Simulation summary

At the MS0 level, zinc-blende indium nitride (-2.4% [111] uniaxial strain) shows a mean atomic volume of 16 A^3/atom. As measured, unstrained InN (P63mc) has a volume of 15.39 Å³/atom (diffraction).

At the DFT-r2SCAN level, CGe$_3$ (space group R$\bar{3}$m, rhombohedral) (remark: without LO-TO splitting) shows a highest-frequency Γ mode without LO–TO splitting of 653 cm-1.

At the DFT-r2SCAN level, Zr6Al2GaC3 (space group C2/m) shows an a-axis length of 5.752 Å, a b-axis length of 9.962 Å, a lattice constant c of 7.441 Å, a theoretical density of 5.699 g/cm3, an average nearest-neighbor distance ⟨d$_{NN}$⟩ of 2.476 Å and a lattice parameter β (conventional cell) of 104.9 deg.

At the HSE12 level, C$_2$CoLu (space group Amm2, orthorhombic) (shear strain of +2.25% between the [001] and [010] directions) shows a lowest optical-branch frequency at the BZ center (negative for an imaginary mode) of 158.9 cm-1.

According to DFT-PBEsol, CaGeF6 (space group R-3) has a theoretical density of 3.095 g/cm3, an average nearest-neighbor distance ⟨d$_{NN}$⟩ of 1.865 Å, an a-axis length of 5.477 Å, a lattice constant c of 14.04 Å and a ⟨d⟩ from the Ca site to its 6 NNs of 2.247 Å. When CaGeF6 (R-3) is measured, a = 5.41, c = 13.983 Å (powder X-ray diffraction).

According to SG4, Ga4N2PAs (space group Pm) has a mean atomic volume of 16 A^3/atom.

According to BEEF-vdW, WZ indium arsenide ((0001) biaxial strain, ε = -1.5%) has a mean atomic volume of 30 A^3/atom. Measurements on unstrained InAs (F-43m) find a volume of 27.79 Å³/atom (diffraction).

At the DFT-r2SCAN level, CGe$_3$Si$_2$Sn$_2$ (space group Amm2, orthorhombic) (-1.5% [001] uniaxial strain) shows a strain energy E$_s$ of 1.451 meV atom⁻¹ and a uniaxial normal stress (compression negative) of -1.392 GPa.

According to DFT-HSE06, BaFLaS$_2$ (space group P4/nmm, tetragonal) has a heat of formation of -2.8 eV atom⁻¹.

At the DFT-PBEsol level, Au$_2$Cu$_2$Sn (space group I4mm, tetragonal) shows a mean atomic volume of 16 A^3/atom.

According to MN12-L, AlGaN$_3$Sc (space group I4mm, tetragonal) (at 5 GPa) has a calculated band gap E$_g$ of 1.6 eV.

According to DFT-PBEsol, K$_2$Se$_3$Sn (space group P$\bar{1}$, triclinic) (biaxially strained by -1.5% in the (001) plane, cell otherwise fixed) (remark: without LO-TO splitting) has a highest-frequency Γ mode without LO–TO splitting of 262 cm-1.